At the TASK level, cubic PbTe [Fm$\bar{3}$m, no. 225] (at the lattice parameters of BaTe) shows a computed energy band gap of 2.01 eV. Measurements on unstrained PbTe (cubic) find a band gap of 0.32 eV (300 K, direct). At the DFT-PBEsol level, hcp Mg (+3% biaxial strain parallel to (10$\bar{1}$0)) shows a computed energy band gap of 0.00 eV. In the lab, unstrained Mg (P63/mmc) shows a band gap of 0 eV (a metal, no gap). At the HSE06@PBE level, Sr2PI [R-3m] (on the lattice of Ca2PI) shows a computed energy band gap of 1.75 eV. According to LDA (VWN), trigonal Ca$_3$Sb$_2$ [P$\bar{3}$m1, no. 164] has a computed energy band gap of 0.36 eV. According to hybrid DFT (HSE06), tetragonal PbTiO3 [P4mm] has a computed energy band gap of 2.93 eV. At the PBE0@PBE level, tetragonal GaAl$_2$P$_3$ [I$\bar{4}$m2, no. 119] (remark: doubtful: the k-mesh, or the interpolation on it, may be too coarse) shows a computed energy band gap of 2.87 eV. According to DFT-PBE, tetragonal AgAl$_4$ [I4/mmm, no. 139] has a computed energy band gap of 0.00 eV. According to DFT (r2SCAN), EuGe2-type CaSi$_2$ [P$\bar{3}$m1, no. 164] has a computed energy band gap of 0.00 eV. Experimentally, CaSi2 (6-layer polytype, R-3m) has a band gap of 0 eV (metallic, no gap). At the hybrid DFT (HSE06) level, cubic CaF$_2$ [Fm$\bar{3}$m, no. 225] (-0.5% biaxial strain parallel to (001)) shows a computed energy band gap of 9.51 eV. Measurements on unstrained CaF2 (Fm-3m) find a band gap of 12.0 eV (approximate value). At the hybrid DFT (HSE06) level, O3-NaScO$_2$ [R$\bar{3}$m, no. 166] (+2% biaxial strain parallel to (0001)) shows a computed energy band gap of 5.89 eV. According to DFT (r2SCAN), YSeH [P-6m2] (+1.6% uniaxial strain along [11-20]) has a computed energy band gap of 1.98 eV. According to DFT (LDA), tetragonal RbLiSe [P4/nmm, no. 129] (at the lattice parameters of RbLiS) has a computed energy band gap of 2.70 eV. According to optB88-vdW, tetragonal ordered Sc$_{0.5}$In$_{0.5}$N [P$\bar{4}$m2, no. 115] (+1% equibiaxial strain in (001), other strain components zero) has a computed energy band gap of 1.27 eV. According to HSE06@PBE, ZnGeN2 [R-3m] (-2.4% biaxial strain in the (0001) plane) has a computed energy band gap of 2.19 eV. When unstrained ZnGeN2 (Pna21) is measured, the band gap is 3.2 eV. According to hybrid DFT (HSE06), cubic ordered Al$_{0.25}$Ga$_{0.75}$P [P$\bar{4}$3m, no. 215] has a computed energy band gap of 2.27 eV. According to DFT-PBEsol, tetragonal HfSiSe$_4$ [I4$_1$/amd, no. 141] has a computed energy band gap of 0.67 eV. At the GW (G₀W₀@PBE) level, anatase (TiO$_2$) (+1% biaxial strain parallel to (001)) shows a computed energy band gap of 3.46 eV. In experiments on unstrained TiO2 (anatase, I41/amd), the band gap is 3.25 eV. According to DFT (r2SCAN), trigonal SrSn$_2$Si$_2$ [P$\bar{3}$m1, no. 164] has a computed energy band gap of 0.00 eV. At the B3LYP level, trigonal Ga$_2$AlN$_3$ [P3m1, no. 156] (-1% biaxial strain parallel to (0001)) shows a computed energy band gap of 4.19 eV. Measurements on Ga2AlN3 (alloy, P63mc) find a band gap of 4.09 eV (film, photoluminescence peak). According to DFT (r2SCAN), rock-salt ZrC [Fm-3m] (at 6 GPa) has a computed energy band gap of 0.00 eV. According to HSE06@PBE, CaCd2P2 [P-3m1] has a computed energy band gap of 1.69 eV. In experiments on it, the band gap is 1.58 eV (powder, photoluminescence). According to HSEsol, zinc-blende ZnSe [F-43m] (+2% biaxial strain in the (111) plane, other dimensions held) has a computed energy band gap of 2.12 eV. When unstrained ZnSe (F-43m) is measured, the band gap is 2.7 eV (bulk). At the DFT (LDA) level, rhombohedral NaTlO$_2$ [R$\bar{3}$m, no. 166] (at 1.5 GPa) shows a computed energy band gap of 0.65 eV. At the DFT (LDA) level, cubic ordered Sr$_{0.75}$Ca$_{0.25}$O [Pm$\bar{3}$m, no. 221] shows a computed energy band gap of 3.08 eV. According to HSE03, trigonal ScGaAlN$_3$ [P3m1, no. 156] (at the lattice parameters of ScInAlN$_3$) has a computed energy band gap of 2.31 eV. According to GW (G₀W₀@PBE), sphalerite (ZnS) (uniaxial strain ε = +0.5% along [111]) has a computed energy band gap of 3.34 eV. Experiment gives unstrained ZnS (sphalerite, F-43m) a band gap of 3.6 eV. According to DFT (r2SCAN), In [I4/mmm] (+0.5% biaxial strain in the (110) plane) has a computed energy band gap of 0.00 eV. As measured, unstrained In (I4/mmm) has a band gap of 0 eV (a metal, no gap). At the HSE06@PBE level, AlBN2 [P-4m2] (+4.5% biaxial strain in the (001) plane, other dimensions held) shows a computed energy band gap of 4.23 eV. At the hybrid DFT (HSE06) level, rock-salt MgSe [Fm-3m] (at 4.5 GPa) shows a computed energy band gap of 2.81 eV. Measurements on MgSe (zinc blende, F-43m) at ambient pressure find a band gap of 4.05 eV (300 K). At the HSE06@PBE level, Na2O [Fm-3m] shows a computed energy band gap of 3.51 eV. At the DFT-PBEsol level, tetragonal ScTiN$_2$ [P4/mmm, no. 123] ((1+1) SL) shows a computed energy band gap of 0.00 eV. At the HSE06@PBE level, rock-salt AgBr [Fm-3m] shows a computed energy band gap of 1.94 eV. In experiments on it, the band gap is 2.71 eV (single crystal, indirect, cryogenic temperature).